Computed values

formula  space group  system  theory  remark  result  lab value
MnTb3B7  Cmcm  -  DFT (PBE)  -  formation energy from the elements -0.58 eV per atom  -
WRuO4  P-421m  -  DFT (PBEsol)  -  cell parameter a 4.763 Å; c-axis lattice parameter 5.681 Å; volumetric mass density 8.990 g/cm³; average distance from each atom to its closest neighbor 1.938 Å  -
MoHfO5  Pm  ε_biax = +3% in the (001) plane  DFT (PBE)  -  calculated smallest direct gap 0.996 eV  -
tungsten trisulfide (WS3)  P4/nmm  -  GFN1-xTB (tight binding)  doubtful: it relaxed to a cell whose proportions differ from the given one's by over 8%  volume 26.8 Å³ per atom  -
nickel diarsenide (NiAs2)  C2/c  uniaxial [001] strain of +2%  DFT (PBEsol)  -  volume 17.2 Å³ per atom  unstrained NiAs2 (Pnnm): volume 16.29 Å³/atom (diffraction)
NiHfSb  Pnma  -  DFT (PBE)  -  cell parameter a 6.662 Å; b-axis lattice constant 4.144 Å; c-axis lattice parameter 7.676 Å  -
TiMoCoAl  Pmmm  -3% biaxial strain in the (010) plane  PET-OMat-S (machine-learned potential)  -  frequency of the lowest Γ-point optical mode (negative values denote imaginary frequencies) 108.2 cm⁻¹  -
Ni2Pt  I4/mmm  uniaxial [110] strain of +0.8%  DFT (PBE)  -  total magnetic moment per atom 0.55 μ_B/atom  -
BaSrTiSnO6  Pmmm  at 7.5 GPa  r2SCAN meta-GGA  -  frequency of the lowest Γ-point optical mode (negative values denote imaginary frequencies) -148.5 cm⁻¹  -
Hg2STe  P4/nmm  at 3 GPa  PW91  -  near-Fermi-level density of states (DOS, window half-width ≈ 0.2 eV) 0.463 states/eV per atom  -
NbMoSe4  Cmmm  at the lattice parameters of MoVSe4  DFT (PBE)  -  near-Fermi-level density of states (DOS, window half-width ≈ 0.2 eV) 0.698 states/eV per atom  -
Sn4LiNaAs4  P2/m  ε_biax = -0.8% in the (001) plane  DFT (PBE)  -  near-Fermi-level density of states (DOS, window half-width ≈ 0.2 eV) 0.315 states/eV per atom; strain energy Es 0.908 meV per atom; mean in-plane stress (negative in compression) -0.756 GPa  -
TaRb3O8  I-42m  -  DFT-LDA  -  volume 15.3 Å³ per atom  volume 16.76 Å³/atom (diffraction)
rhombohedral germanium telluride  -  -  r2SCAN+rVV10  -  incompressibility 37 GPa  bulk modulus 36.7 GPa (resonant ultrasound spectroscopy at room temperature)
Zn3CdO4  P3m1  (0001) biaxial strain, ε∥ = +1.5%, ε⊥ = 0  HSE06@PBE  -  calculated band-gap energy 1.72 eV  Zn3CdO4 (alloy, P63mc): band gap 2.46 eV (film, near-band-edge luminescence)
CuCdO2  P3m1  uniaxial [0001] strain of +2.4%  DFT (PBEsol)  doubtful  total magnetic moment per atom 0.16 μ_B/atom  -
gamma-copper(I) chloride  -  uniaxial [110] strain of +4.5%  DFT (PBEsol)  -  frequency of the lowest Γ-point optical mode (negative values denote imaginary frequencies) 145.8 cm⁻¹  -
Zr2HfSi3C6  P31m  -  DFT (PBE)  doubtful  CBM effective mass 0.27 m_0  -
MoTiK2O6  Amm2  -  SevenNet-0 (machine-learned potential)  without LO-TO splitting  highest phonon wavenumber at q = 0 (without LO–TO splitting) 787 cm⁻¹  -
Zr2HfGeO8  P-4m2  P = 5 GPa  DFT (PBE)  -  ΔV/V -2.995 %  -
Au2ClI  P4mm  -  rev-vdW-DF2  without LO-TO splitting  highest phonon wavenumber at q = 0 (without LO–TO splitting) 181 cm⁻¹  -
tin monoxide (SnO)  -  2D sheet  DFT-LDA  -  calculated smallest direct gap 2.816 eV  -
TiNbVN3  P3m1  +1.6% biaxial strain in the (11-20) plane  DFT (PBE)  -  volume 10.0 Å³ per atom  -
Au  Fm-3m  -  DFT (PBE)  -  volume 18.2 Å³ per atom  volume 16.96 Å³/atom (diffraction)
CrWO6  P4/mmm  -  DFT (PBEsol)  -  near-Fermi-level density of states (DOS, window half-width ≈ 0.2 eV) 0.414 states/eV per atom  -
Cd3Sn2MgO6  P4mm  -  rVV10  -  volume 16.8 Å³ per atom  -
In3PAs2  Pmm2  -  r2SCAN+D3(BJ)  -  calculated smallest direct gap 0.351 eV  In3PAs2 (alloy, F-43m): band gap 0.7 eV (0 K, transmission edge and photoluminescence)
AlGaYN3  P3m1  -  PBE0  -  calculated smallest direct gap 3.407 eV  -
In3GaO6  R3  -  DFT-LDA  -  CBM effective mass 0.18 m_0  -
Pt4ZrSr  F-43m  ε_biax = +0.75% in the (110) plane  DFT (PBE)  -  near-Fermi-level density of states (DOS, window half-width ≈ 0.2 eV) 0.470 states/eV per atom  -
Co2CdMgO4  R3m  -  PET-OMat-S (machine-learned potential)  -  incompressibility 111 GPa  -
lithium metaarsenate (LiAsO3)  R-3c  -  DFT-LDA  -  CBM effective mass 0.38 m_0  -